DFT results

* CS2 in P42/mnm, +0.75% biaxial strain in the (001) plane: LDA calculated electronic band gap 2.39 eV
* NiAl2Cu3 intermetallic in Pmmm: HSEsol calculated electronic band gap 0.00 eV
* Ba6NiAg intermetallic in P-31c: BEEF-vdW calculated electronic band gap 0.00 eV
* IrPdSi2 in Pmc21: PBEsol calculated electronic band gap 0.00 eV
* Mn2GeBr6 in P-31m: HSE06 calculated electronic band gap 3.83 eV
* Cs3RbOI2 in Immm, +2% biaxial strain in the (001) plane, other dimensions held: r2SCAN+rVV10 calculated electronic band gap 1.22 eV
* ZrCoSi in Pnma, +3% biaxial strain in the (100) plane: r2SCAN calculated electronic band gap 0.00 eV
* orthorhombic LaLuO3: r2SCAN calculated electronic band gap 4.73 eV; vs observed: optical gap 5.6 eV (at an unstated temperature, on a single crystal)